Simulation summary

[SevenNet-0 (machine-learned potential)] Co10NiPtAl4 [Imm2], -3% uniaxial strain along [100]: volume per atom = 11 Å3/atom
[r2SCAN+D3(BJ)-ATM] intermetallic TiIr2 [Fd-3m]: volume per atom = 16 Å3/atom
[PBEsol] intermetallic NiCu2Al4 [Cmmm]: volume per atom = 14 Å3/atom
[MACE-MPA-0 (machine-learned potential)] neodymium(III) oxide [P-3m1]: volume per atom = 16 Å3/atom [measured: Nd2O3 (P321): volume = 15.35 Å³/atom (diffraction)]